{"formula": "BaPbSn2O6", "sg": "I-42m, No. 121", "case": "-1.5% (001) biaxial strain", "xc": "PBE", "calculated band gap [eV]": 1.3}
{"formula": "Re3B", "sg": "Cmcm, No. 63", "case": "uniaxial [100] strain of -2.4%, laterally clamped", "xc": "PBE", "calculated band gap [eV]": 0.0, "experiment": "unstrained Re3B (Cmcm): band gap 0 eV (a metal, no gap)"}
{"formula": "ScTaFe2", "sg": "Fm-3m, No. 225", "case": "fixed TiTaFe2 cell", "xc": "PBEsol", "calculated band gap [eV]": 0.0}
{"formula": "HfGeO4", "sg": "P-4m2, No. 115", "xc": "LDA", "calculated band gap [eV]": 1.1}
{"formula": "ordered Ga0.75Al0.25N", "sg": "P3m1, No. 156", "case": "under uniaxial strain of -0.75% in the [0001] direction", "xc": "GW (G0W0 from PBE)", "calculated band gap [eV]": 3.4, "experiment": "Ga0.75Al0.25N (alloy, P63mc): band gap 3.95 eV (film, 106 nm, 300 K, spectroscopic ellipsometry)"}
{"formula": "Ag3IBr2", "sg": "P-3m1, No. 164", "xc": "PBE", "calculated band gap [eV]": 0.6}
{"formula": "CuZnCl4", "sg": "P-4m2", "case": "-2.25% biaxial strain in the (001) plane, other dimensions held", "xc": "PBE+D3(BJ)", "calculated band gap [eV]": 0.0}
{"formula": "ordered Hf0.6Zr0.4N", "sg": "I4/mmm, No. 139", "xc": "LDA", "calculated band gap [eV]": 0.0}
{"formula": "AgSbCl4", "sg": "C2/m", "case": "+2% biaxial strain in the (100) plane", "xc": "PBE0", "calculated band gap [eV]": 3.5}
{"formula": "YScInN3", "sg": "Imm2", "case": "-2.4% biaxial strain in the (001) plane", "xc": "GW (G0W0 from PBE)", "calculated band gap [eV]": 1.8}
{"formula": "ordered InP0.2As0.4Sb0.4", "sg": "Cm, No. 8", "xc": "PBE", "calculated band gap [eV]": 0.0}
{"formula": "ordered In0.25Ga0.5Al0.25P", "sg": "Pm, No. 6", "xc": "GW (G0W0 from PBEsol)", "calculated band gap [eV]": 1.9}
{"formula": "hexagonal diamond Si", "sg": "P63/mmc", "case": "+1% biaxial strain in the (10-10) plane", "xc": "GW (G0W0 from LDA)", "calculated band gap [eV]": 0.9, "experiment": "unstrained Si (4-layer polytype, P63/mmc): band gap 1.2 eV (optical transmission)"}
{"formula": "LaIrIn5", "sg": "P4/mmm, No. 123", "xc": "LDA (VWN)+SOC", "calculated band gap [eV]": 0.0}
{"formula": "Cd3SnSe2Te2", "sg": "Pmmm, No. 47", "xc": "PBE", "calculated band gap [eV]": 0.0}
{"formula": "ordered Hf0.5Zr0.5C", "sg": "R-3m, No. 166", "xc": "PBEsol", "calculated band gap [eV]": 0.0}